First-principles data

BrK2ORb (P4/mmm); HSE06; calculated minimum direct band gap: 1.805 eV
F3TlZn (Pm-3m); HSE06; calculated minimum direct band gap: 5.226 eV
stannite CdCu2Se4Sn, (100)-plane biaxial strain: -3.6%; HSE06; calculated minimum direct band gap: 0.658 eV; ΔE vs. the undeformed cell: 13.36 meV per atom; mean biaxial stress (tension positive): -2.392 GPa; vs experiment: unstrained CdCu2Se4Sn (I-42m): band gap = 0.96 eV
Sr2Ag2AsPO8 (Amm2), -2% uniaxial strain along [010]; r2SCAN; calculated minimum direct band gap: 2.910 eV
Cu2O2Sr (I4_1/amd), uniaxial strain ∥ [110]: +1.6%; sX-LDA; calculated minimum direct band gap: 3.495 eV; vs experiment: unstrained Cu2O2Sr (tetragonal, I41/amd): band gap = 3.3 eV (direct)
GeS4Tl2Zn (I-42m); HSE06; calculated minimum direct band gap: 1.406 eV; hole conductivity effective mass (directional harmonic mean): 0.718 mₑ
InKSe2 (I-4m2); r2SCAN; calculated minimum direct band gap: 1.557 eV; vs experiment: InKSe2 (C2/c): band gap = 2.71 eV (film, UV/visible spectroscopy)
S4TeZn5 (R3m), pressure: 3 GPa; M06; calculated minimum direct band gap: 1.767 eV
O2S (Ima2); ωB97X; calculated minimum direct band gap: 10.30 eV
NbO4Sc (I4_1/a); HSE06; calculated minimum direct band gap: 5.322 eV; vs experiment: NbO4Sc (monoclinic wolframite-type, P2/c): band gap = 4.8 eV (powder, UV-vis diffuse reflectance)
I2PtTe (P2_1/m); rVV10; calculated minimum direct band gap: 0.610 eV
Au2BrCs3 (Immm); DD-r2SCANH; calculated minimum direct band gap: 4.405 eV
Br4ClGa2I (P1); evGW0@PBEsol; calculated minimum direct band gap: 3.997 eV
Br6CaCs2Sr (Fm-3m); BEEF-vdW; calculated minimum direct band gap: 4.394 eV
K2SnHfSe4 (P2/m), +1.12% shear strain between [100] and [010]; HSE06; calculated minimum direct band gap: 0.791 eV
Mg2GeO4 (Imma); B3PW91; calculated minimum direct band gap: 5.195 eV; vs experiment: Mg2GeO4 (spinel, Fd-3m): optical gap = 5.1 eV (film, spectroscopic ellipsometry)